Simulation summary

With DFT (PBE), we obtain for WGeSi (Cmcm, orthorhombic) (-1% biaxial strain parallel to (010)) (remark: doubtful) an electronic DOS in a window of about ±0.2 eV centered on the Fermi energy of 0.184 states/eV per atom.
Calculations on Ta<sub>3</sub>Hf<sub>2</sub>C<sub>5</sub> (R-3m, rhombohedral) (-1% biaxial strain parallel to (0001)) with DFT (PBEsol) yield an electronic DOS in a window of about ±0.2 eV centered on the Fermi energy of 0.264 states/eV per atom, a strain energy of 4.578 meV per atom and a mean biaxial stress (tension positive) of -6.500 GPa.
Calculations on AlGaNSb (Pmc2<sub>1</sub>, orthorhombic) (cell parameters taken from GaAlNAs) with DFT-LDA yield an electronic DOS in a window of about ±0.2 eV centered on the Fermi energy of 0.154 states/eV per atom.
With DFT-LDA, we obtain for NbPI (P-6m2, hexagonal) an electronic DOS in a window of about ±0.2 eV centered on the Fermi energy of 0.932 states/eV per atom.
With r²SCAN+rVV10, we obtain for Nb<sub>4</sub>CN<sub>3</sub> (Cmmm, orthorhombic) an electronic DOS in a window of about ±0.2 eV centered on the Fermi energy of 0.377 states/eV per atom.
Calculations on ordered Hf<sub>0.25</sub>Zr<sub>0.75</sub>N (Cmmm, orthorhombic) with DFT-LDA yield an electronic DOS in a window of about ±0.2 eV centered on the Fermi energy of 0.342 states/eV per atom.
Calculations on PbNiPd (P4/nmm, tetragonal) with DFT (r2SCAN) yield an electronic DOS in a window of about ±0.2 eV centered on the Fermi energy of 0.524 states/eV per atom.
With DFT (PBEsol), we obtain for CoNiRuTa (Pmmm, orthorhombic) an electronic DOS in a window of about ±0.2 eV centered on the Fermi energy of 0.902 states/eV per atom, a mean carrier speed at the Fermi energy of 2.913 10⁵ m/s, a near-E<sub>F</sub> spin polarization of -0.28 % and a maximum atom-resolved spin moment of 0.677 μ_B.
With PW91, we obtain for HfZrCN (Cm, monoclinic) (+3% biaxial strain parallel to (010)) an electronic DOS in a window of about ±0.2 eV centered on the Fermi energy of 0.264 states/eV per atom.
With r²SCAN+D3(BJ), we obtain for bismuth arsenide (BiAs) (P6<sub>3</sub>/mmc, hexagonal) (remark: doubtful) an electronic DOS in a window of about ±0.2 eV centered on the Fermi energy of 0.283 states/eV per atom.
Calculations on L12 PdNi<sub>3</sub> (ferromagnetic) with DFT (r2SCAN) yield an electronic DOS in a window of about ±0.2 eV centered on the Fermi energy of 1.293 states/eV per atom, a near-E<sub>F</sub> spin polarization of -79.87 % and a maximum atom-resolved spin moment of 0.809 μ_B.
With DFT (PBE), we obtain for Ti<sub>2</sub>Co<sub>3</sub>Si<sub>4</sub> (P-3m1, trigonal) an electronic DOS in a window of about ±0.2 eV centered on the Fermi energy of 0.688 states/eV per atom.
With DFT-LDA, we obtain for calcium manganite (CaMnO<sub>3</sub>) (Pm-3m, cubic) (remark: not the ground state) an electronic DOS in a window of about ±0.2 eV centered on the Fermi energy of 0.420 states/eV per atom, a near-E<sub>F</sub> spin polarization of 68.06 %, a maximum atom-resolved spin moment of 2.418 μ_B and an energy per atom referenced to the P63/mmc structure of -28.83 meV per atom. In the lab, CaMnO3 (perovskite, Pnma) shows an ordered moment of 2.7 μB (for Mn, 97% of Mn as Mn4+).
With DFT (PBE), we obtain for a freestanding sheet of PtVS<sub>2</sub>Se<sub>2</sub> an electronic DOS in a window of about ±0.2 eV centered on the Fermi energy of 0.368 states/eV per atom, a near-E<sub>F</sub> spin polarization of 82.71 % and a maximum atom-resolved spin moment of 1.153 μ_B.
With DFT (PBEsol), we obtain for CuAl2 (I4/mmm) an electronic DOS in a window of about ±0.2 eV centered on the Fermi energy of 0.364 states/eV per atom, a mean carrier speed at the Fermi energy of 11.43 10⁵ m/s, a VRH shear modulus G of 21.03 GPa, an aggregate Young's modulus Y (VRH) of 59.13 GPa, a single-crystal elastic constant C11 of 152.1 GPa and a single-crystal elastic constant C12 of 95.31 GPa. Experimentally, CuAl2 (I4/mcm) has a shear modulus of 41.4 GPa (4.2 K, ultrasonic pulse-echo). Experimentally, CuAl2 (body-centred tetragonal, I4/mcm) has a Young's modulus of 105 GPa.
Calculations on ordered Si<sub>0.5</sub>Ge<sub>0.125</sub>Sn<sub>0.375</sub> (R3m, rhombohedral) (under biaxial strain of +1.6% in the (0001) plane, other dimensions fixed) with DFT (r2SCAN) yield an electronic DOS in a window of about ±0.2 eV centered on the Fermi energy of 0.134 states/eV per atom.